Simulation summary

BST 50/50 (space group I4mm), biaxial ε_∥ = -1.2%, (001) plane | PBE | electron effective mass: 0.62 electron masses
bcc wolfram | PBEsol | elastic constant C44: 150.9 GPa | Poisson's ratio (Hill average): 0.291 | longitudinal speed of sound in a polycrystal: 5.248 km/s | transverse speed of sound in a polycrystal: 2.848 km/s | elastic Debye temperature: 377.5 K; vs expt.: C44 160.7 GPa (single crystal, 300 K, adiabatic), Poisson's ratio 0.28 (polycrystal, 295 K), longitudinal speed of sound 5.2 km/s (typical value), transverse speed of sound 2.88 km/s, Debye temperature 383 K (A2)
La2O7TiZr (space group Cmc2_1), -1% uniaxial deformation along [100] | PBEsol | energy relative to the unstrained cell: 0.741 meV/atom | uniaxial stress, positive in tension: -1.566 GPa
Nb2SSe2Te (space group P3m1) | PBEsol | density of states within about 0.2 eV of the Fermi level: 0.958 states/eV per atom
BiSbTe3 (space group R3m), -1.5% biaxial strain in the (0001) plane | HSE06 | calculated smallest direct gap: 0.396 eV
O6Pb2RuZr (space group I4mm) | PBEsol | volume: 13.1 Å³ per atom
HfSSe, nanosheet, uniaxial ε = +1.6% along the shortest lattice translation | HSE06 | calculated band gap: 1.54 eV
Hg2S3Zn (space group P3m1) | MACE-MPA-0 (machine-learned potential) | elastic constant C44: 15.47 GPa | Poisson's ratio (Hill average): 0.348 | longitudinal speed of sound in a polycrystal: 3.471 km/s | transverse speed of sound in a polycrystal: 1.674 km/s | elastic Debye temperature: 192.3 K
As2Ga2InSb (space group P3m1) | MACE-MPA-0 (machine-learned potential) | shear modulus (Hill average): 20.01 GPa | Young's modulus (Hill average): 52.39 GPa | elastic constant C11: 73.10 GPa | elastic constant C12: 29.77 GPa | elastic constant C13: 28.67 GPa | elastic constant C33: 93.10 GPa
scheelite-type sodium rhenate(VII), +3.6% (001) biaxial strain, out-of-plane dimension fixed | WC | calculated smallest direct gap: 3.701 eV
ISbZn2 (space group P-6m2), in the unit cell of Zn2AsI | PBE | density of states at the Fermi level: 0.308 states/eV per atom | mean Fermi velocity: 7.882 10⁵ m/s
AlCNb2 MAX phase, pressurized to 3 GPa | r²SCAN | volume: 14.3 Å³ per atom
Ga3Hf3Ta2 (space group P6_3/mcm) | PBE (remark: doubtful: it includes the strain energy of another functional's geometry) | formation energy: -0.37 eV per atom
Ag3PTe4 (space group I-42m) | PBEsol | volume: 29.4 Å³ per atom
CdO6SbTa (space group F-43m) | PBEsol | density: 7.096 g/cm³ | mean distance to the nearest neighbour: 2.045 Å | lattice constant a: 7.821 Å | mean distance from the Cd site to its 12 nearest neighbours: 2.765 Å
silver gallium ditelluride (space group R3m) | rev-vdW-DF2 | lattice constant a: 4.256 Å | lattice constant c: 19.39 Å | density: 7.088 g/cm³ | mean distance to the nearest neighbour: 2.819 Å; vs expt.: AgGaTe2 (chalcopyrite, I-42d): density 6.05 g/cm³ (X-ray)